Simulation summary

Calculations on C10H6N2O4 in P-1 (at 3 GPa) with r2SCAN+D3(BJ) yield a longest N bond length in the first coordination shell of 1.230 Å and a ΔV/V0 of -13.73 %.
With SevenNet-0 (machine-learned potential), we obtain for CdNiC2O6 in R-3 a volume of 10.6 Å³ per atom.
Calculations on Pt9AuSn2 in P4/mmm, No. 123 (under biaxial strain of +3% in the (001) plane) with r2SCAN meta-GGA yield a lattice strain perpendicular to the (001) planes of -4.376 %.
Calculations on Fe5Co6Ga in Cmmm (+2.25% shear strain between [001] and [010]) with HSEsol yield a magnetic moment per atom of 2.08 μB/atom.
Calculations on Mn4CoAl5 in P4/mmm, No. 123 (under biaxial strain of +1% in the (001) plane) with SCAN yield a magnetic moment per atom of 1.05 μB/atom.
With PBE0@PBE, we obtain for SnGe3Se3Te in Pm, No. 6 (under biaxial strain of +1.2% in the (001) plane) a theoretical minimum direct band gap of 1.745 eV.
Calculations on AgPtAu6 in I4/mmm, No. 139 (under biaxial strain of +2.25% in the (110) plane) with HSE06 hybrid DFT (remark: doubtful) yield an electronic DOS in a window of about ±0.2 eV centered on the Fermi energy of 0.237 states/eV per atom.
With rVV10, we obtain for Pd2Ni in I4/mmm, No. 139 (treated as non-magnetic) an electronic DOS in a window of about ±0.4 eV centered on the Fermi energy of 2.173 states/eV per atom and a total energy relative to the FM-initialised calculation of 114.3 meV per Ni atom.
Calculations on V3Te in I-42m, No. 121 with DFT (PBEsol) (remark: without LO-TO splitting) yield a maximum zone-center phonon frequency (no LO-TO splitting) of 328 cm⁻¹.
With r2SCAN-L, we obtain for Ru2CoAl3 in P4/mmm a formation enthalpy of -0.64 eV per atom.
With vdW-DF, we obtain for TaMo2Se4Te2 in P3m1, No. 156 (remark: doubtful: it includes the strain energy of another functional's geometry) a formation enthalpy of -0.39 eV per atom.
Calculations on Rb2ZrI3Br3 in R-3m, No. 166 (P = 3 GPa) with PET-OMAD-S (machine-learned potential) yield a volume of 32.5 Å³ per atom.
With DFT (PBEsol), we obtain for LaPd3Ge in Imma, No. 74 an electronic DOS in a window of about ±0.2 eV centered on the Fermi energy of 0.535 states/eV per atom, an arithmetic mean of the Voigt and Reuss shear moduli of 29.11 GPa, an E_Hill of 79.47 GPa, a Poisson's ratio νH in the Hill approximation of 0.365, a longitudinal sound velocity vl (polycrystalline) of 3.888 km/s and a transverse acoustic velocity vT in polycrystalline form of 1.792 km/s.
Calculations on HfWTi2Si4 in Pmm2, No. 25 (P = 12 GPa) with HSE06 hybrid DFT yield a volume of 14.4 Å³ per atom.
With v2-sregTM, we obtain for Y2Hf3ZrRh6 in I4mm, No. 107 a theoretical VBM–CBM gap of 0.00 eV.
Calculations on AgH4C2N3Te2 in P2_1/c, No. 14 with HSE06+D3(BJ) yield a theoretical VBM–CBM gap of 3.22 eV.
Calculations on BiGa2FeO6 in R3 with r2SCAN+rVV10 (remark: not the ground state) yield a volume of 10.9 Å³ per atom.
With rVV10, we obtain for C10H24Cu2N4O8 in P-1, No. 2 (P = 0.5 GPa) (remark: not the ground state; doubtful: two programs disagree under rVV10) an electron band mass of 4.93 m0.
Calculations on Y2S2Se in R-3m, No. 166 with r2SCAN+D3(BJ) yield a volume of 26.4 Å³ per atom.
With MACE-MPA-0 (machine-learned potential), we obtain for Mg2Hg2SSe3 in P3m1, No. 156 (cell parameters taken from Mg2Cd2SSe3) an arithmetic mean of the Voigt and Reuss shear moduli of 14.26 GPa, an E_Hill of 38.71 GPa, a c11 of 65.03 GPa, a c12 of 38.58 GPa, a c13 of 31.03 GPa and a c33 of 74.68 GPa.
Calculations on carbonyl sulphide in R3m, No. 160 with rVV10 yield a formation enthalpy of -0.66 eV per atom.
With MACE-MPA-0 (machine-learned potential), we obtain for CoRuAg16 in C2/m, No. 12 an arithmetic mean of the Voigt and Reuss shear moduli of 30.59 GPa, an E_Hill of 82.60 GPa, a Poisson's ratio νH in the Hill approximation of 0.350, a longitudinal sound velocity vl (polycrystalline) of 3.644 km/s, a transverse acoustic velocity vT in polycrystalline form of 1.750 km/s and a Debye temperature from elastic constants of 226.0 K.
With r2SCAN meta-GGA, we obtain for CdZnTiSe4 in I-4 a formation enthalpy of -0.89 eV per atom.
With r2SCAN meta-GGA, we obtain for Ba2LaBiO6 in R-3, No. 148 a volume of 17.1 Å³ per atom.
With LAK, we obtain for MgScPt4Ga2 in Amm2, No. 38 a theoretical VBM–CBM gap of 0.00 eV.
Calculations on Co4Pd in R-3m, No. 166 with MACE-MPA-0 (machine-learned potential) yield a formation enthalpy of 0.09 eV per atom.
Calculations on ZrS2Br2 in C2/m, No. 12 with rev-vdW-DF2 yield a formation enthalpy of -1.43 eV per atom.
With r2SCAN+rVV10, we obtain for VW4S6Se4 in P3m1 a magnetic moment per atom of 0.07 μB/atom.
Calculations on FeAg2Al3Ga3 in P-62m, No. 189 (cell parameters taken from FeZn2Al3Ga3) with MS-B86bl yield an electronic DOS in a window of about ±0.2 eV centered on the Fermi energy of 0.601 states/eV per atom.
Calculations on Ta2SnS4Se2 in P3m1, No. 156 (under biaxial strain of -1.2% in the (0001) plane) with r2SCAN+D3(BJ) yield a lattice strain perpendicular to the (0001) planes of 0.261 %.
Calculations on Ba2Ru4As3P in Amm2, No. 38 with DFT (PBEsol) yield a softest optical mode frequency at q = 0 (negative if unstable) of 79.03 cm⁻¹.
Experiment gives TaMoN (P4/nmm) at ambient pressure a volume of 12.34 Å³/atom (diffraction). With PET-OMat-S (machine-learned potential), we obtain for TaMoN in P4/nmm, No. 129 (P = 3 GPa) a volume of 12.4 Å³ per atom.